DFT results

According to MACE-MPA-0 (machine-learned potential), orthorhombic Y2AlSi2 (space group Immm) has a volume of 20 Å3/atom. Experimentally, it has a volume of 20.17 Å³/atom (diffraction). At the PBE level, a two-dimensional crystal of orthorhombic CrNbSe4 (space group Pmn21) (1L) shows a theoretical band gap E_g of 0.0 eV.